| formula | symmetry | case | experiment | functional | remark | result |
|---|---|---|---|---|---|---|
| Ti2PtPdGa2 | P-6m2 | - | - | HSEsol | - | calculated band gap 0.0 eV |
| Pt7Ta | C2/m, monoclinic | - | - | SevenNet-l3i5 (machine-learned potential) | - | volume 16 Å³/atom |
| Pb2H2Cl4 | P21/c, monoclinic | - | - | HSE | doubtful: it includes the strain energy of another functional's geometry | formation energy from the elements -0.6 eV atom⁻¹ |
| BiSc2LiO6 | R3, rhombohedral | (0001) biaxial strain, ε∥ = -2.25%, ε⊥ = 0 | - | GGA-PBEsol | doubtful: two programs disagree under PBEsol | strain energy 12.40 meV per atom |
| HfTiSiGe | P21/m | - | - | DFT-LDA | - | electronic DOS in a window of about ±0.2 eV centered on the Fermi energy 0.397 states/eV per atom |
| Pt5Mo | P-62m, hexagonal | - | - | PET-OMAD-S (machine-learned potential) | - | volume 15 Å³/atom |
| Pd4NiSe | C2/m, monoclinic | - | - | GGA-PBEsol | - | formation energy from the elements 0.0 eV atom⁻¹ |
| Mn2Pu | Fd-3m, cubic | - | - | GGA-PBEsol | - | electronic DOS in a window of about ±0.2 eV centered on the Fermi energy 2.876 states/eV per atom |
| Al2Ag2STe3 | P1, triclinic | P1 site ordering, fraction of unlike pairs = 50% | - | SevenNet-0 (machine-learned potential) | - | relative energy vs. C2 ordering 0.191 meV per atom |
| CoHf2Ge | P21/m, monoclinic | - | - | r²SCAN | - | calculated band gap 0.0 eV |
| Hf2MnPt9 | P4/mmm | spins alternating (110) planes | - | GGA-PBEsol | - | magnetic moment per atom 0.0 μB per atom |
| Ti3Nb3Ge2Si | P-62m | - | - | rSCAN | - | volume 16 Å³/atom |
| SrBaSbBr | R3m, rhombohedral | - | - | GGA-PBEsol | doubtful | static relative permittivity 15 |
| SnAg2MgS4 | P-42m, tetragonal | - | - | GGA-PBEsol | - | lowest zone-center optical phonon frequency (negative if imaginary) 18.43 cm^-1 |
| copper(II) molybdate-III | P-1, triclinic | under biaxial strain of +1% in the (001) plane | unstrained CuMoO4 (P-1): volume = 11.13 Å³/atom (diffraction) | MACE-MPA-0 (machine-learned potential) | - | volume 12 Å³/atom |
| PbZrF6 (lead hexafluorozirconate) | Cmme, orthorhombic | - | - | DFT-LDA | doubtful: it includes the strain energy of another functional's geometry | formation energy from the elements -3.5 eV atom⁻¹ |
| Al3In5N4Sb4 | R3m, rhombohedral | - | - | HSE | - | electronic DOS in a window of about ±0.4 eV centered on the Fermi energy 0.268 states/eV per atom |
| PtTaS4 | P2/m, monoclinic | at 2 GPa | - | HSE03 | - | calculated band gap 0.0 eV |
| C12H12S4 | P21/c, monoclinic | at 1 GPa | - | r²SCAN+D3(BJ) | without LO-TO splitting | highest-frequency Γ mode without LO–TO splitting 3122 cm^-1 |
| Ru2Ba2O7 | Fd-3m, cubic | - | - | DFT-LDA | - | electronic DOS in a window of about ±0.4 eV centered on the Fermi energy 0.851 states/eV per atom |
| L10 NiFe | - | +2.4% strain along [001], no Poisson relaxation | unstrained NiFe (alloy, Fm-3m): saturation moment per atom = 1.64 μB (magnetic induction) | WC | - | magnetic moment per atom 1.6 μB per atom |
| AlB2-type plutonium diboride | - | under uniaxial strain of +3% in the [0001] direction | - | PBEsol+SOC | not the ground state | electronic DOS in a window of about ±0.2 eV centered on the Fermi energy 1.368 states/eV per atom; largest atomic spin magnetic moment 3.186 Bohr magnetons; largest single-atom μ_orb (magnitude) 1.702 Bohr magnetons |
| Ga3InP2Sb2 | Cc, monoclinic | - | - | TM | doubtful: it includes the strain energy of another functional's geometry | formation energy from the elements -0.1 eV atom⁻¹ |
| Mg4Cd2S5Se | P3m1, trigonal | under +3% shear between [11-20] and [0001] | - | r²SCAN | - | directionally averaged hole effective mass (harmonic mean) 0.507 m0; strain energy 1.117 meV per atom; σ_shear 0.496 GPa |